DFT results

r²SCAN+rVV10 gives ordered MnTe0.75S0.25 (space group Cmcm, no. 63) a formation enthalpy of -0.6 eV atom⁻¹.
PBE predicts that VB2 (space group I41/amd) has a formation enthalpy of -0.7 eV atom⁻¹. In experiments on VB2 (P6/mmm), the formation enthalpy is -203.7 kJ/mol (298 K, phase equilibria).
r²SCAN gives LuCdGa (space group P6_3mc, no. 186) a formation enthalpy of -0.5 eV atom⁻¹.
r²SCAN gives MnCoZnGe (space group I-4m2, no. 119) a formation enthalpy of 0.0 eV atom⁻¹.
r²SCAN+D4 gives SBr2·H2O (space group P2_1, no. 4) a formation enthalpy of -0.5 eV atom⁻¹.
r²SCAN predicts that YAlB4 (space group Cmmm, no. 65) has a formation enthalpy of -0.5 eV atom⁻¹.
r²SCAN gives NaCa2ReH6 (space group P2_1/c, no. 14) a formation enthalpy of -0.5 eV atom⁻¹.
r²SCAN gives TaCo3Si2 (space group P6/mmm) a formation enthalpy of -0.3 eV atom⁻¹.
r²SCAN predicts that Sc2OsTl (space group Fm-3m) has a formation enthalpy of -0.3 eV atom⁻¹.
r²SCAN+rVV10 predicts that RbSnF3 (space group R3m, no. 160) has a formation enthalpy of -2.6 eV atom⁻¹.
PBEsol gives Ca2Fe7Ge5 (space group I4/mmm, no. 139) a formation enthalpy of -0.3 eV atom⁻¹.
PBE predicts that KNbF6 (space group P42/mcm) has a formation enthalpy of -3.2 eV atom⁻¹.
r²SCAN predicts that RbMnBr3 (space group Pm-3m) has a formation enthalpy of -1.6 eV atom⁻¹.
r²SCAN+U predicts that Sr3FeO5 (space group Immm) has a formation enthalpy of -2.5 eV atom⁻¹.
PBE gives potassium thioantimonate (space group I-43m, no. 217) (spin polarisation off) a formation enthalpy of -0.9 eV atom⁻¹.
r²SCAN+rVV10 gives AgMnF6 (space group P-1, no. 2) a formation enthalpy of -2.2 eV atom⁻¹.
PBE gives orthorhombic gadolinium chromite a formation enthalpy of -2.8 eV atom⁻¹.
r²SCAN gives Ti2MoCu2 (space group I4/mmm, no. 139) a formation enthalpy of -0.2 eV atom⁻¹.
PBE predicts that Li7NS2 (space group P-3m1, no. 164) has a formation enthalpy of -0.9 eV atom⁻¹.
r²SCAN+rVV10 predicts that LiHoS2 (space group R-3m, no. 166) has a formation enthalpy of -2.1 eV atom⁻¹.
HSE06+D3 predicts that BiAuSCl2 (space group Cmcm, no. 63) (spin polarisation off) has a formation enthalpy of -0.6 eV atom⁻¹.
r²SCAN+rVV10 gives InCrSe3 (space group R3m, no. 160) a formation enthalpy of -0.7 eV atom⁻¹.
PBEsol predicts that CaGeOsO5 (space group C2/c, no. 15) has a formation enthalpy of -1.8 eV atom⁻¹.
r²SCAN gives CeNi4Si (space group Cmmm, no. 65) a formation enthalpy of -0.6 eV atom⁻¹.
r²SCAN predicts that YOs2O6 (space group P2_1/m, no. 11) has a formation enthalpy of -1.9 eV atom⁻¹.
r²SCAN+rVV10 predicts that Cs2SnO3 (space group Cmc21) has a formation enthalpy of -1.7 eV atom⁻¹.
r²SCAN gives CsKAgF6 (space group Cm, no. 8) a formation enthalpy of -2.0 eV atom⁻¹.
r²SCAN gives Ti3Ge (space group Cmcm, no. 63) (spin polarisation off) a formation enthalpy of -0.4 eV atom⁻¹.
r²SCAN predicts that NaMn2Br6 (space group C2, no. 5) has a formation enthalpy of -1.1 eV atom⁻¹.
r²SCAN+rVV10 predicts that mercuric fluoride (space group Pnma, no. 62) has a formation enthalpy of -1.7 eV atom⁻¹. As measured, HgF2 (Fm-3m) has a formation enthalpy of -405 kJ/mol (298 K).
r²SCAN+rVV10 gives Ba2SrI6 (space group P-6, no. 174) a formation enthalpy of -2.0 eV atom⁻¹.
r²SCAN+rVV10 predicts that ordered CsHg0.5Zn0.5F3 (space group P-6m2, no. 187) has a formation enthalpy of -2.5 eV atom⁻¹.